Ce5C2Br9 (Pnma): theory against experiment

Volume: calculated: r2SCAN+U 29.25 Å³/atom | measured: 28.31 Å³/atom (293 K, diffraction)